Calculated properties

formula  space group  system  method  remark  result  expt.
olivine-type LiMgPO4  -  -  B3LYP  -  static k value 8.2  static permittivity = 6.4 (ceramic, microwave, sintered at 950 C for 2 h)
CsCl-type TlI  Pm-3m  -  r²SCAN0  -  cell volume per atom 38.2 Å³ per atom  volume = 36.99 Å³/atom (diffraction)
NbAu2  P6/mmm  -  r2SCAN  -  ΔEf -0.17 eV atom⁻¹  -
zircon-type ZrSiO4  -  -  r2SCAN  -  c 5.987 Å  a = 6.604, c = 5.979 Å (zircon, 298 K, X-ray diffraction)
diamond-cubic Ge  Fd-3m  -  HSE06+D3  -  T_Debye 384 K  Debye temperature = 374 K (pure)
layered perovskite Sr2TiO4  -  geometry optimized with r2SCAN  PBE0  -  calculated direct gap Eg^dir 4.44 eV  -
rhombohedral Bi2Se3  R-3m  -  r2SCAN  -  compressional wave velocity vp 2.43 km s⁻¹; shear-wave speed 1.43 km s⁻¹; T_Debye 139 K  Debye temperature = 182 K (calorimetric, low-temperature specific heat)
orthorhombic HoCoO3  -  based on the r²SCAN + U crystal structure  TASK  4f levels left out  calculated direct gap Eg^dir 0.88 eV  -
CeAl2  Fd-3m  -  PBEsol  -  net magnetic moment μ 0.27 μ_B/atom  -
α-BiTaO4  -  -  HSEsol  -  ΔEf -2.33 eV atom⁻¹  -
BaCoF4  Cmc21  -  revPBE+D3  in its own antiferromagnetic order  net magnetic moment μ 0.00 μ_B/atom  -
Cr2GaC  P63/mmc  -  r2SCAN  -  c 12.475 Å  a = 2.885, c = 12.606 Å (295 K, powder XRD)